Crystal; Space group; System; lab value; Method; Remark; Result
structure with chemical formula CH2Br2; -; -; -; VASP (PBE-MBD); -; "U_latt 41.0 kJ/mol; volume per mole of formula units 59.5 cm³/mol; D_calc 2.92 g/cm³"
MgNiSn; Pnma, #62; -; -; r2SCAN; -; formation energy -0.28 eV atom⁻¹
LiO; Fm-3m; (100) surface; -; PBE; -; vacuum work function 6.00 eV
calcite-type ScBO3; R-3c, #167; -; -; DD-r²SCANH; -; theoretical band-gap energy 7.77 eV
SmNiGe; Pnma, #62; -; -; r2SCAN; 4f moments left out; net magnetization 0.00 μB per atom
ilmenite-type NaBiO3; -; -; volume 14.30 Å³/atom (diffraction); r²SCAN+rVV10; -; cell volume per atom 14.1 Å³/atom
WSe2 with Nb impurities at 10^20.56 cm⁻³, grown at 800 °C under conditions corresponding to 0.3 on a scale from anion-poor (0) to anion-rich (1); -; -; -; HSE06 defect energies with mass action; an upper limit; log₁₀ of the charge carried by compensating defects in e per cm³ 12
Tl2Cu2SiS4; Ccce, #68; -; -; HSE06; -; theoretical band-gap energy 1.71 eV